rhombohedral W3BC4 (R3m) by GGA-PBE → density 13.00 g cm⁻³, ΔE vs. competing phases 351 meV atom⁻¹, E_coh 7.68 eV atom⁻¹, DOS at the Fermi level 0.63 per eV per atom
orthorhombic LuScO3 (Pnma) by PBEsol, at 300 K with vibrations → PBEsol volume at 300 K including vibrational effects 11.86 Å3/atom
orthorhombic Mg3Ni5Ga2H3 (Pmmm) by r²SCAN → formation enthalpy -0.26 eV atom⁻¹
rhombohedral Mn4P2Se (R3m) by r2SCAN+rVV10 → formation enthalpy -0.58 eV atom⁻¹
cubic Pa3ZrS4 (Pm-3m) by PBEsol, Reuss's bound at 300 K → Reuss-averaged bulk modulus at 300 K (PBEsol) 146 GPa
cubic Ba2GdPaO6 (Fm-3m) by r²SCAN (remark: the magnetic order is undecided) → maximum local magnetic moment 6.83 μB, μ0M 0.47 T, energetic preference for ferromagnetism over the lowest-lying alternative ordering 0.0 meV per magnetic atom
tetragonal Sr2CoO2Cl2 (I4/mmm), element: Co by r2SCAN+U+V (U and V by linear response) → maximum atomic moment m_max within r²SCAN+U+V 2.55 μB
rhombohedral Cs4HgSb2 (R-3m) by r2SCAN+rVV10 → average volume per atom 53.5 Å3/atom
orthorhombic CdNiTcO4 (Imma) by r2SCAN+U → formation enthalpy -1.49 eV atom⁻¹
CuFeBr4 (P-42c) by HSE → formation enthalpy -0.76 eV atom⁻¹
tetragonal PbEu2I6 (P42/m) by r²SCAN → computed VBM–CBM gap 0.95 eV
beta-TeO3 by r2SCAN+D4 → average volume per atom 11.4 Å3/atom [expt.: volume = 11.35 Å³/atom (diffraction)]
kesterite Cu2NiSnS4 by r2SCAN+rVV10 → computed VBM–CBM gap 0.00 eV [expt.: Cu2NiSnS4 (phase not stated): optical gap = 1.35 eV (direct, Cu-rich and Ni-poor film, Tauc plot)]
rhombohedral RbNaO (R-3m) by r2SCAN+rVV10 → average volume per atom 20.8 Å3/atom
monoclinic FeHfO3 (Cc) by r2SCAN+U → formation enthalpy -2.88 eV atom⁻¹
orthorhombic Cu2CdSe6 (Pnnm) by r²SCAN → formation enthalpy -0.22 eV atom⁻¹